Simulation summary

## MoSi2-type FeAl2 (space group I4/mmm)
r²SCAN results
V/N: 12.7 Å3/atom

## calcium fluoride (CaF<sub>2</sub>) (space group No. 141)
r²SCAN results
V/N: 18.0 Å3/atom
measured: CaF2 (Fm-3m): volume = 13.59 Å³/atom (diffraction)

## chromium beryllium carbide (Cr<sub>3</sub>Be<sub>3</sub>C) (space group No. 227)
GGA-PBEsol results
V/N: 9.0 Å3/atom

## lithium copper niobium sulfide (Li<sub>2</sub>CuNbS<sub>4</sub>) (space group No. 82)
r²SCAN results
V/N: 20.6 Å3/atom

## manganese aluminum silicide (MnAlSi) (space group No. 123)
r²SCAN results
V/N: 11.9 Å3/atom

## lithium platinum hydride (Li<sub>2</sub>PtH<sub>6</sub>) (space group No. 225)
r²SCAN results
V/N: 8.3 Å3/atom

## Cr1 Nd1 O6 Ru1 Sr1 (space group No. 4)
r²SCAN results
V/N: 11.8 Å3/atom

## Cu3GeO4 (space group C2/m)
HSE results
V/N: 11.3 Å3/atom

## manganese rhodium boride (MnRhB) (space group No. 189)
r²SCAN results
V/N: 11.1 Å3/atom

## MgGaCl3 (space group R3c)
r²SCAN results
V/N: 23.9 Å3/atom

## Ca3CuNi2N3 (space group Cccm)
GGA-PBEsol results
V/N: 14.5 Å3/atom

## La-Au-Zn compound LaAu<sub>3</sub>Zn<sub>5</sub> (space group No. 129), no spin
r²SCAN results
V/N: 18.2 Å3/atom

## indium zirconium titanium nitride (InZr<sub>2</sub>TiN<sub>5</sub>) (space group No. 36)
r²SCAN results
V/N: 11.8 Å3/atom

## yttrium carbide (Y<sub>9</sub>C) (space group No. 194)
r²SCAN results
V/N: 31.0 Å3/atom

## gallium hafnium oxide (Ga<sub>2</sub>HfO<sub>5</sub>) (space group No. 9)
r²SCAN results
V/N: 10.4 Å3/atom

## chromium vanadium telluride (CrVTe<sub>4</sub>) (space group No. 11)
r²SCAN+rVV10 results
V/N: 26.6 Å3/atom

## Cu-In-Al-Bi compound Cu<sub>3</sub>InAlBi<sub>3</sub> (space group No. 2)
r²SCAN+rVV10 results
V/N: 23.8 Å3/atom

## gallium niobium molybdenum oxide (GaNbMoO<sub>7</sub>) (space group No. 14)
r²SCAN+rVV10 results
V/N: 11.2 Å3/atom

## CaV2S3 (space group R-3c)
r²SCAN results
V/N: 18.2 Å3/atom

## cristobalite-like BPO<sub>4</sub>
r²SCAN+rVV10 results
V/N: 10.3 Å3/atom
measured: volume = 10.38 Å³/atom (diffraction)

## silver magnesium tin sulfide (Ag<sub>2</sub>MgSnS<sub>4</sub>) (space group No. 111)
r²SCAN results
V/N: 23.9 Å3/atom

## spinel MgCr<sub>2</sub>S<sub>4</sub>
r²SCAN results
V/N: 18.8 Å3/atom

## Mn-Co-Ga compound Mn<sub>2</sub>Co<sub>3</sub>Ga (space group No. 166)
r²SCAN results
V/N: 12.9 Å3/atom

## Ta-Ni-Ga compound Ta<sub>3</sub>Ni<sub>2</sub>Ga (space group No. 12)
r²SCAN results
V/N: 14.5 Å3/atom

## scandium palladium boride (ScPdB) (space group No. 47)
r²SCAN results
V/N: 13.4 Å3/atom

## bismuth gallium oxide (BiGaO<sub>2</sub>) (space group No. 147)
r²SCAN+rVV10 results
V/N: 16.4 Å3/atom

## Y2NiSnSe6 (space group Pnma)
r²SCAN+rVV10 results
V/N: 23.2 Å3/atom

## Sn (space group I4/mmm), no spin
r²SCAN results
V/N: 30.9 Å3/atom
measured: Sn (I41/amd): volume = 27.05 Å³/atom (diffraction)

## barium ruthenium iodide (BaRuI<sub>6</sub>) (space group No. 2)
r²SCAN results
V/N: 42.0 Å3/atom

## Li-Mn-Ir-Pt compound LiMn<sub>4</sub>Ir<sub>2</sub>Pt<sub>5</sub> (space group No. 123)
r²SCAN results
V/N: 14.3 Å3/atom

## InAsSe3 (space group R-3)
r²SCAN+rVV10 results
V/N: 26.1 Å3/atom

## silver iron oxide (Ag<sub>2</sub>FeO<sub>4</sub>) (space group No. 70)
r²SCAN results
V/N: 13.3 Å3/atom